First-principles data

calcium chloride (CaCl2) (space group Fm-3m, cubic)
functional: PBE0
ΔEf: -2.54 eV atom⁻¹
experiment: CaCl2 (Pnnm): formation enthalpy -795.7 kJ/mol (298 K, experimental value from the JANAF tables)

LaScPd2BiSb (space group P-4m2, tetragonal)
functional: r2SCAN
ΔEf: -1.06 eV atom⁻¹

Nb6AlAs (niobium aluminum arsenide) (space group Pm-3, cubic)
functional: r2SCAN
ΔEf: -0.34 eV atom⁻¹

Cd4Te3I2 (space group I-4m2, tetragonal)
functional: rev-vdW-DF2
ΔEf: -0.44 eV atom⁻¹

Ca2OCl2 (space group P21/c, monoclinic)
functional: r2SCAN
ΔEf: -2.92 eV atom⁻¹

DyInI3Br (space group P21/c, monoclinic)
functional: r2SCAN+rVV10
ΔEf: -1.34 eV atom⁻¹

Na2LiSi3 (sodium lithium silicide) (space group C2/c, monoclinic)
functional: r2SCAN
ΔEf: -0.09 eV atom⁻¹

Cu2Al4Bi (space group I4/mmm)
functional: r2SCAN
ΔEf: -0.13 eV atom⁻¹

praseodymium oxysulfide (Pr2O2S) (space group P63/mmc, hexagonal)
functional: r2SCAN+rVV10
ΔEf: -3.35 eV atom⁻¹
experiment: Pr2O2S (P-3m1): formation enthalpy -1743 kJ/mol (powder, average of compiled experimental values)

KWO3 (potassium tungsten oxide) (space group Pm-3m, cubic)
functional: r2SCAN
ΔEf: -2.33 eV atom⁻¹

Sr3V2O8 (space group R-3m)
functional: HSE06
ΔEf: -2.95 eV atom⁻¹

Li2Rh3Si5 (lithium rhodium silicide) (space group Ibam, orthorhombic)
functional: r2SCAN
ΔEf: -0.59 eV atom⁻¹

Ti4Ge2N7 (space group R-3m, rhombohedral)
functional: r2SCAN+rVV10
ΔEf: -1.31 eV atom⁻¹

cesium iodate (CsIO3) (space group R3m, rhombohedral)
functional: r2SCAN+rVV10
ΔEf: -1.09 eV atom⁻¹
experiment: CsIO3 (phase not stated): formation enthalpy -526.3 kJ/mol (298 K)

CsZn2Bi2 intermetallic (space group I4/mmm, tetragonal)
functional: r2SCAN
ΔEf: -0.25 eV atom⁻¹

K2AgInP2 (potassium silver indium phosphide) (space group Ibam, orthorhombic)
functional: r2SCAN+rVV10
ΔEf: -0.42 eV atom⁻¹

Li4CuAgSb2 (lithium copper silver antimonide) (space group Pmma, orthorhombic)
functional: r2SCAN+rVV10
ΔEf: -0.46 eV atom⁻¹

CO2 (space group Pa-3)
functional: rev-vdW-DF2
ΔEf: -1.37 eV atom⁻¹

YMg7Zr2 intermetallic (space group P-6m2, hexagonal)
functional: r2SCAN
ΔEf: 0.07 eV atom⁻¹

Cs3RbHf2O6 (cesium rubidium hafnium oxide) (space group Ama2, orthorhombic)
functional: r2SCAN
ΔEf: -2.69 eV atom⁻¹

HgGaAlSiAs4 (space group P222)
functional: HSE06
ΔEf: -0.24 eV atom⁻¹

CaHo2Te3 (calcium holmium telluride) (space group P-3m1, trigonal)
functional: r2SCAN
ΔEf: -1.63 eV atom⁻¹

Li2Cu4TiWTe8 (space group I-4m2, tetragonal)
functional: HSE06
ΔEf: -0.38 eV atom⁻¹

AlSi4C4N (space group Pmn21, orthorhombic)
functional: r2SCAN
ΔEf: -0.54 eV atom⁻¹

Cs2CdSiO4 (space group Pca21, orthorhombic)
functional: r2SCAN+rVV10
ΔEf: -2.23 eV atom⁻¹

Ca2TiO4 (calcium titanium oxide) (space group Fd-3m, cubic)
functional: HSE06
ΔEf: -3.13 eV atom⁻¹

indium nitride (InN) (space group Pnma, orthorhombic)
functional: r2SCAN
ΔEf: -0.06 eV atom⁻¹
experiment: InN (P63mc): formation enthalpy -4.8 kcal/mol (298 K)

Hf3Sn5S12 (hafnium tin sulfide) (space group R-3m, rhombohedral)
functional: r2SCAN+rVV10
ΔEf: -0.99 eV atom⁻¹

LaCuO3 (space group P21/c)
functional: r2SCAN+U
ΔEf: -2.25 eV atom⁻¹

Cs3RbSiTe4 (space group P-43n, cubic), NM calculation
functional: r2SCAN+rVV10
ΔEf: -1.03 eV atom⁻¹

zirconium nitride (ZrN) (space group P63/mmc, hexagonal)
functional: HSE06
ΔEf: -1.87 eV atom⁻¹
experiment: ZrN (Fm-3m): formation enthalpy -355.28 kJ/mol (298 K)

HfMnFe4 intermetallic (space group F-43m, cubic)
functional: r2SCAN
ΔEf: -0.13 eV atom⁻¹